DFT results

r2SCAN run on Li2TiCl5 in P2/m finished: E_form = -1.95 eV/atom
r2SCAN run on LiYTe2 in R-3m finished: density ρ = 5.03 g cm⁻³, energy above the lowest-energy combination of other phases = -29 meV/atom, E_coh per atom = 4.10 eV/atom
r2SCAN+rVV10 run on Ba2Mn2Bi2O in No. 194 finished: density ρ = 6.85 g cm⁻³, energy above the lowest-energy combination of other phases = -38 meV/atom, E_coh per atom = 4.03 eV/atom
r2SCAN run on Ni2RhTiO6 in No. 146 finished: E_form = -1.72 eV/atom
r2SCAN+rVV10 run on Pb3UO6 in No. 14 finished: magnetization M = 0.00 μB/atom
PBE run on Zr3Cu4Si2 in No. 189 finished: magnetization M = 0.00 μB/atom
r2SCAN run on Zr5AuSb3 in No. 193 finished: E_form = -0.83 eV/atom
PBE run on Cs2Mn3Te4 in No. 72 finished: maximum local magnetic moment = 4.08 Bohr magnetons, saturation magnetization = 0.00 T, magnetic energy difference ΔE = E_other − EFM (lowest-energy other order) = -314 meV per magnetic atom
r2SCAN+D4 run on H3PO2 in P21 finished: average volume per atom = 9.6 Å³ per atom
r2SCAN run on Mg2Ru5Sn2Sb in No. 8 finished: magnetization M = 0.00 μB/atom
r2SCAN run on La2Pt in No. 14 finished: magnetization M = 0.00 μB/atom
r2SCAN run on HgRh2SnSe4 in P2/m finished: average volume per atom = 21.2 Å³ per atom
HSE06 run on BiCdWO4(AsO4) in No. 82 finished: calculated band-gap energy = 4.21 eV
r2SCAN+U run on CrHf(BO3)2 in P-1 finished: magnetization M = 0.00 μB/atom
HSE06 run on Sr2LuNbO6 double perovskite finished: magnetization M = 0.00 μB/atom
r2SCAN+U run on Mn(PF6)F in Imma finished: average volume per atom = 13.9 Å³ per atom
r2SCAN run on NiBeSi in No. 62, nonmagnetic calculation finished: bulk elastic modulus = 178 GPa
r2SCAN run on PbZnF6 in No. 148 finished: average volume per atom = 13.8 Å³ per atom; vs measured: volume = 13.86 Å³/atom (diffraction)
r2SCAN+rVV10 run on Li2Mn(NH2)N in P-421m finished: maximum local magnetic moment = 3.36 Bohr magnetons, saturation magnetization = 0.00 T, magnetic energy difference ΔE = E_other − EFM (lowest-energy other order) = -768 meV per magnetic atom
r2SCAN+rVV10 run on mercurous nitrate in No. 2 finished: magnetization M = 0.00 μB/atom
r2SCAN run on Sc6Ir2Al in Immm finished: density ρ = 6.02 g cm⁻³, energy above the lowest-energy combination of other phases = 54 meV/atom, E_coh per atom = 5.34 eV/atom, density of states at the Fermi level = 0.94 per eV per atom
HSE06 run on rhombohedral chromium(III) sulfide finished: calculated band-gap energy = 1.32 eV; vs measured: band gap = 0.98 eV (powder, UV-Vis absorption)
r2SCAN+U run on CuMnCrO4 in Imma finished: magnetization M = 0.86 μB/atom
r2SCAN run on Li2EuGeS4 in No. 121 finished: G-modulus = 27 GPa, tensile modulus = 67 GPa